AgAlHfSe4 in I-4 | r2SCAN meta-GGA | average volume per atom: 28.0 Å³/atom
AgRu$_5$MoW in Amm2, +0.8% (001) biaxial strain | r2SCAN meta-GGA | strain energy: 2.774 meV atom⁻¹ | mean in-plane stress (negative in compression): 4.133 GPa
Si in I4/mmm | DFT (PBEsol) | average volume per atom: 14.2 Å³/atom; vs observed: Si (Fd-3m): volume = 20.02 Å³/atom (diffraction)
MgBaSeSO$_8$ in R3, P = 2.5 GPa | HSE06 hybrid DFT | volumetric strain: -4.561 %
MgSn2Sb2 in Cmc21 | DFT (PBEsol) | electronic density of states near the Fermi level (within about 0.2 eV): 0.297 states/eV per atom
Ti6ZnSn in P4/mmm, -1.5% biaxial strain in the (001) plane | r2SCAN meta-GGA | average volume per atom: 16.7 Å³/atom
Zn$_3$GeO$_4$ in P1 | r2SCAN meta-GGA | average volume per atom: 14.0 Å³/atom
SnWSr$_4$O$_8$ in P4/mmm | SCAN | calculated E$_{gap}$: 0.00 eV
Sn$_2$AgScSe$_4$ in P1 | PET-OMat-S (machine-learned potential) | compression modulus: 47 GPa
GaBr$_2$I in C2/m | PET-OMat-S+D3(BJ) (machine-learned potential) | heat of formation: -0.97 eV/atom
ZnSnPb$_5$Te$_7$ in R3m | DFT (PBEsol) (remark: doubtful: the gap is so narrow that the bands may be crossed or inverted) | calculated E$_{gap}$: 0.11 eV
Cs2Rb2Mg4Sb3As in I4mm | HISS | compression modulus: 20 GPa
α-GeS | DFT-LDA | calculated E$_{gap}$: 0.98 eV; vs observed: band gap = 1.65 eV (orthorhombic, direct)
Zr$_2$Mn$_2$CGe$_2$ in I4/mmm | SevenNet-l3i5 (machine-learned potential) | heat of formation: -0.59 eV/atom
Ca$_5$B$_3$O$_9$F in Cm | r2SCAN meta-GGA | shortest F nearest-neighbour distance: 2.365 angstrom | longest F bond length in the first coordination shell: 2.459 angstrom
AlPd$_7$ in I4/mmm, +1.6% (001) biaxial strain, out-of-plane dimension fixed | DFT (PBEsol) (remark: doubtful) | strain energy: 9.204 meV atom⁻¹
CTe2 in Cmce, at 1.5 GPa | r2SCAN+D3(BJ) (remark: without LO-TO splitting) | maximum zone-center phonon frequency (no LO-TO splitting): 1089 1/cm
Cd4MnS4Se in I-4, spins alternating (001) planes | r2SCAN meta-GGA | maximum atom-resolved spin moment: 4.370 μB | energy difference ΔE with respect to the ferromagnetically initialised state: -0.43 meV per Mn atom
NbSc$_2$B$_6$ in P6/mmm | WC | electronic density of states near the Fermi level (within about 0.2 eV): 0.187 states/eV per atom
GaRh$_6$Mo in P4/mmm | SevenNet-0 (machine-learned potential) | frequency of the lowest Γ-point optical mode (negative values denote imaginary frequencies): 77.80 1/cm
Ta5VPt2 in P-4m2, spins ferromagnetic | r2SCAN meta-GGA (remark: doubtful: it includes the strain energy of another functional's geometry) | heat of formation: -0.45 eV/atom
AgLaPbS$_2$Se in Cmcm | optB86b-vdW | calculated E$_{gap}$: 1.60 eV
ordered Cd$_{0.8}$Zn$_{0.2}$Se$_{0.6}$S$_{0.2}$Te$_{0.2}$ in C2, Imm2 chemical order, 20% hetero-pairs | Stillinger-Weber (force field) | average volume per atom: 27.2 Å³/atom
Al$_3$NiSc$_2$ in R-3m | MACE-MPA-0 (machine-learned potential) | heat of formation: -0.59 eV/atom